LiPS2 [Cc] / r²SCAN / volume: 19.1 Å³ per atom
Cs4MgBr6 [I4/mcm] / r²SCAN / volume: 44.7 Å³ per atom
Os$_3$Be [No. 194] / r²SCAN / volume: 13.0 Å³ per atom
NaAg$_2$BiF$_6$ [No. 225] / r²SCAN+rVV10 / volume: 16.1 Å³ per atom
PbGeSe2 [R3m] / r²SCAN+rVV10 / volume: 25.6 Å³ per atom
NbRhSb [F-43m] / r²SCAN+rVV10 / volume: 19.6 Å³ per atom
K$_2$TeSe$_2$ [No. 44] / r²SCAN / volume: 31.7 Å³ per atom
CaPd2In [Fm-3m] / r²SCAN / volume: 19.0 Å³ per atom
cubic CeAu4Si12 [Im-3] / r²SCAN / volume: 17.9 Å³ per atom
Zn2Os(CN)6 [Immm] / r²SCAN+rVV10 / volume: 22.3 Å³ per atom
CsSb2F7 [C2] / r²SCAN / volume: 20.0 Å³ per atom [observed: CsSb2F7 (C2/c): volume = 18.58 Å³/atom (diffraction)]
Th3Tl5 [Cmcm] / r²SCAN+rVV10 / volume: 28.0 Å³ per atom
RhGa$_2$Al [No. 136] / r²SCAN / volume: 17.1 Å³ per atom
CuIrO$_2$ [No. 166] / r²SCAN / volume: 12.2 Å³ per atom
LiMgCuBe$_3$ [No. 186] / r²SCAN / volume: 11.6 Å³ per atom
Mg$_4$CuTl$_5$ [No. 83] / r²SCAN / volume: 23.7 Å³ per atom
NaPSe$_2$ [No. 6] / r²SCANh / volume: 24.8 Å³ per atom
LaTcB$_2$ [No. 38] / r²SCAN+rVV10 / volume: 16.6 Å³ per atom
Zr$_8$P$_7$ [No. 212], spin polarization neglected / r²SCAN / volume: 19.4 Å³ per atom
Tl$_9$Te$_7$ [No. 12] / r²SCAN+rVV10 / volume: 32.4 Å³ per atom
trigonal SrCdO2 [P3_121] / r²SCAN / volume: 17.9 Å³ per atom
LaGaSb$_2$ [No. 20] / r²SCAN / volume: 28.0 Å³ per atom
Hf$_3$TcCl$_2$ [No. 99] / rev-vdW-DF2 / volume: 19.9 Å³ per atom
RePS [No. 14] / r²SCAN / volume: 15.3 Å³ per atom
LaPd$_2$Al$_3$ [No. 191] / r²SCAN / volume: 18.6 Å³ per atom [observed: volume = 18.51 Å³/atom (diffraction)]
BeP$_2$O$_4$F$_4$ [No. 5] / r²SCAN / volume: 13.6 Å³ per atom
KBaTeBr [No. 160] / vdW-DF-cx / volume: 40.1 Å³ per atom
MoReTe$_2$ [No. 6] / r²SCAN+rVV10 / volume: 26.8 Å³ per atom
K$_2$CoTlH$_6$ [No. 225] / r²SCAN / volume: 13.1 Å³ per atom
Li2BeH4 [I-4] / r²SCAN / volume: 9.3 Å³ per atom [observed: Li2BeH4 (P21/c): volume = 8.76 Å³/atom (293 K, diffraction)]
calcium ferrite-type strontium scandate / r²SCAN / volume: 12.5 Å³ per atom
CdI2-type tin diselenide / r²SCAN+rVV10 / volume: 26.3 Å³ per atom [observed: volume = 25.74 Å³/atom (diffraction)]